* CdZnS2, (11-20) film, about 8 Å thick (on the ordered crystal's own axes): WC calculated band gap 2.13 eV
* orthorhombic antiperovskite Ca3NAs, (001) surface, film thickness 13.3 Å: PBEsol calculated band gap 0.54 eV
* InGa4AlP6 in P3m1, V_Ga[0] (site 2 of 4), 36 atoms per supercell: PBEsol (remark: doubtful) total magnetization of the cell 0.123 μ_B, largest atomic spin magnetic moment 0.028 μ_B
* Ca2WN2 in C2/m, (010) surface, 5.2 Å film: RPBE density of electronic states g(E) within roughly 0.2 eV on either side of the Fermi level 0.447 states/eV per atom
* In5AlN2Sb4 in Pm: r2SCAN mean nearest-neighbour (NN) distance of nitrogen for a coordination number of 4 2.267 Å
* Cd2SeTe in P3m1: PET-OMat-S (machine-learned potential) average volume per atom 33.1 Å3/atom
* LaMnAs in P4/nmm, (100) surface, 8.0 Å film: r2SCAN+rVV10 (remark: doubtful) work function φ 2.73 eV
* GeSi5N8 in Pm, neutral Si interstitial, 28-atom cell, from the pure elements: PBE E_f 5.35 eV
* rutile TiO2 in P42/mnm, (110) surface, 9.7 Å film: PBEsol electron affinity (EA) 5.99 eV [measured: TiO2 (rutile, P42/mnm): electron affinity 3.9 eV (approximate)]
* Ti3Co3Ge2Si in P3, Sb_Ge (next to 3 Co and 6 Ti), 1 in every 6 substituted: LDA density of electronic states g(E) within roughly 0.4 eV on either side of the Fermi level 0.786 states/eV per atom
* SnSb2Te4 in R-3m: TPSS conduction-band effective mass 0.12 m_0
* GeS2 (germanium disulfide) in P42/nmc: PBE+D3(BJ) average volume per atom 22.0 Å3/atom [measured: GeS2 (I-42d): volume 22.88 Å³/atom (diffraction)]
* chalcopyrite beryllium silicon nitride: PBEsol a-axis length 4.052 Å, c-axis length 8.130 Å
* In4AlP5 in I-4: PBE conduction-band effective mass 0.07 m_0
* InTaS2Se2 in P21/c, (001) surface, 12.7 Å film: PBE (remark: doubtful: it includes the strain energy of another functional's geometry) surface formation energy 0.06 J/m2
* Sr2PbO4-type cadmium stannate, (010) surface, film thickness 14.9 Å: PBE+D3(BJ) calculated lowest direct band-gap energy E_dir 0.591 eV